Simulation summary

[r2SCAN+rVV10] CuInSiS₄ (#63): ΔHf = -0.61 eV atom⁻¹
[DFT-r2SCAN] Mg₂Ti₄N₃ (#166): shear elastic modulus = 90 GPa, Young's modulus = 220 GPa
[r2SCAN+rVV10] Cs₂S (#140), (100) surface plane: surface energy per unit area = 0.22 J m-2
[r2SCAN+rVV10] BaAgC₄ (#191): compression modulus = 88 GPa
[DFT-r2SCAN] PrZr₂Ir₂ (#139): compression modulus = 136 GPa
[r2SCAN+U+rVV10] MoO3 (P4/ncc): calculated minimum direct band gap = 1.20 eV; vs measured: MoO3 (orthorhombic alpha-MoO3, Pnma): smallest direct gap = 3.2 eV (nanostructure, diffuse reflectance spectroscopy)
[r2SCAN+rVV10] Mg₈MoSn₇Sb₁₅Te (#1): volume = 34.0 Å3/atom
[DFT-r2SCAN] BaNbF₆ (#148): volume = 14.7 Å3/atom
[DFT-r2SCAN] calcite-type GaBO₃, (101̄4) surface plane, on: cation: Ead of H₂O on a metal(loid) cation = -1.25 eV, Ead of NH₃ on a metal(loid) cation = -1.51 eV, relative energy of adsorption ΔEad(H₂O) − ΔEad(NH₃) at a surface metal or metalloid ion = 0.26 eV
[DFT-HSE06] CuAlSi₂P₄ (#121): calculated minimum direct band gap = 1.26 eV
[an estimate of Ce³⁺'s light (r2SCAN+U ΔSCF and a learned potential's force constants)] Ba₄Nb₂O₉ (#176): Ce(III) luminescence Stokes shift (est.) = 0.46 eV, est. emission FWHM per band (Ce³⁺ doublet, 300 K) = 297 meV
[DFT-PBEsol] CuTaO₃ (#12): magnetic moment = 0.00 μB/atom
[the study of adsorption in HSE06+D4 (starting from r2SCAN's structures)] CuInTe₂ (#122), (110) surface plane: HSE06-D4 adsorption energy of CO = -0.60 eV
[RPBE] Mo2GaB2 (I-4m2), (001) surface, slab: large: DFT (RPBE) adsorption energy for H* = -0.24 eV
[DFT-r2SCAN] ScFe₄Co₃ (#123): ΔHf = -0.11 eV atom⁻¹
[DFT-r2SCAN] Fe₄SiSb₂ (#140): shear elastic modulus = 49 GPa, Young's modulus = 125 GPa
[r2SCAN+rVV10] In₃Sb₂ (#164): volume = 27.9 Å3/atom
[r2SCAN+U+rVV10] Ni3(HNO3)2(NO3)6 (P21/c): volume = 11.0 Å3/atom
[r2SCAN+U+rVV10] Ni2Mo3O11 (P-1): volume = 12.2 Å3/atom
[DFT-r2SCAN] LiInO2 (R-3m): compression modulus = 106 GPa
[DFT-HSE06] Ca3Sc4O9 (C2/m): calculated band gap Eg = 4.60 eV
[DFT-HSE06] RbLa4Sb2AsTe2 (R3m): calculated band gap Eg = 0.37 eV
[DFT-r2SCAN] Sr3PbGa2Ta2O12 (R-3), (11-23) surface (remark: perhaps lowered by a distortion): surface energy per unit area = 1.30 J m-2
[DFT-r2SCAN] Co₃Pt₅ (#65), (221) surface plane: energy of adsorption of H₂O (r²SCAN meta-GGA) = -0.58 eV, energy of adsorption of NH₃ (r²SCAN meta-GGA) = -0.94 eV, r²SCAN relative adsorption energy ΔΔE_ads(H₂O − NH₃) = 0.36 eV
[HSE06+D3] AgBe₂GaTe₄ (#82): calculated band gap Eg = 1.61 eV
[DFT-HSE06] CsDyTe₂ (#166) (remark: 4f levels left out): calculated band gap Eg = 1.98 eV
[r2SCAN+rVV10] SrB₂O₄ (#60): ΔHf = -2.95 eV atom⁻¹
[DFT-r2SCAN] Zr₅CN₄ (#194): shear elastic modulus = 169 GPa, Young's modulus = 414 GPa
[DFT-r2SCAN] CuTaS₃ (#2): magnetic moment = 0.00 μB/atom
[RPBE] Co₄Ge₃As (#6), (011) surface plane (remark: on the GeAs side of (011), nearest to Co): RPBE activation energy for H₂ dissociation from the gas phase = 0.17 eV
[DFT-r2SCAN] Ta₃Pt₂B₄ (#71): magnetic moment = 0.00 μB/atom
[DFT-r2SCAN] Ni₂₄Ru₃OsZn₄ (#38): maximum local moment m_max = 1.17 μ_B, magnetization = 0.55 T, Fermi-level spin polarization magnitude = 47 %, energy of the lowest non-ferromagnetic order relative to the ferromagnetic state = 17 meV per magnetic atom